First-principles data

tetragonal NiLaCa2Ba in #123 by GGA-PBEsol → cell volume per atom 35.3 Å³ per atom
monoclinic BiSbO4 in #8 by MACE-MPA-0 (machine-learned potential) → cell volume per atom 15.7 Å³ per atom [measured: BiSbO4 (C2/c): volume = 12.86 Å³/atom (293 K, diffraction)]
trigonal ordered Sn0.375Ge0.25Si0.375 in #156 by OFR2 → cell volume per atom 25.6 Å³ per atom
B6P in R-3m by GGA-PBEsol → cell volume per atom 8.7 Å³ per atom
orthorhombic SnNi in #59 by SCAN+rVV10 → cell volume per atom 16.2 Å³ per atom [measured: SnNi (P63/mmc): volume = 18.18 Å³/atom (diffraction)]
tetragonal ordered PtIn0.5Ga0.5 in #123 by GGA-PBEsol → cell volume per atom 16.1 Å³ per atom
AsSCl in P63mc by r2SCAN+D3(BJ) → cell volume per atom 22.3 Å³ per atom
cubic Hf3N4 in #220 by GGA-PBEsol → cell volume per atom 10.5 Å³ per atom [measured: volume = 10.75 Å³/atom (diffraction)]
L12 Pt3Ti by MEAM (force field) → cell volume per atom 15.3 Å³ per atom [measured: volume = 14.80 Å³/atom (diffraction)]
alpha-Sn in Fd-3m, +2% biaxial strain in the (111) plane by GGA-PBEsol → cell volume per atom 36.0 Å³ per atom [measured: unstrained Sn (Fd-3m): volume = 34.19 Å³/atom (diffraction)]
chalcopyrite ZnSiP2 by PET-MAD-S 1.6+D3(BJ) (machine-learned potential) → cell volume per atom 18.6 Å³ per atom
tetragonal ordered Cd0.25Hg0.75TlCl in #121 by r²SCAN → cell volume per atom 29.8 Å³ per atom
FeNbO4 in F222 by HSE06 → cell volume per atom 12.3 Å³ per atom [measured: FeNbO4 (P2/c): volume = 10.82 Å³/atom (diffraction)]
cubic Mo2W in #227 by HSE06 → cell volume per atom 15.9 Å³ per atom
cubic Ru2Si in #225, at 4 GPa by HSE06 → cell volume per atom 14.1 Å³ per atom
Nb5In in P4/mmm, +3.6% biaxial strain in the (001) plane by TM → cell volume per atom 19.1 Å³ per atom
WN2 in P-6m2 by GGA-PBEsol → cell volume per atom 9.4 Å³ per atom [measured: WN2 (R-3m): volume = 13.18 Å³/atom (diffraction)]
MgZn2O3 in P3m1, +3% biaxial strain in the (0001) plane by BEEF-vdW → cell volume per atom 13.0 Å³ per atom
trigonal VTa3N2 in #156 by PET-OMat-S (machine-learned potential) → cell volume per atom 12.8 Å³ per atom
tetragonal Rh3V2Mg in #123 by PET-OMat-S (machine-learned potential) → cell volume per atom 14.3 Å³ per atom
tetragonal ordered RbBaAs0.5Sb0.5 in #99 by GGA-PBEsol → cell volume per atom 45.5 Å³ per atom
B11 CuTi, -2.4% biaxial strain in the (100) plane by GAM → cell volume per atom 14.5 Å³ per atom [measured: unstrained CuTi (P4/nmm): volume = 14.22 Å³/atom (diffraction)]
cubic Ir3Cr in #221, -0.75% biaxial strain in the (110) plane by LDA → cell volume per atom 13.2 Å³ per atom
rhombohedral Ge3C in #166 by HSE06 → cell volume per atom 17.2 Å³ per atom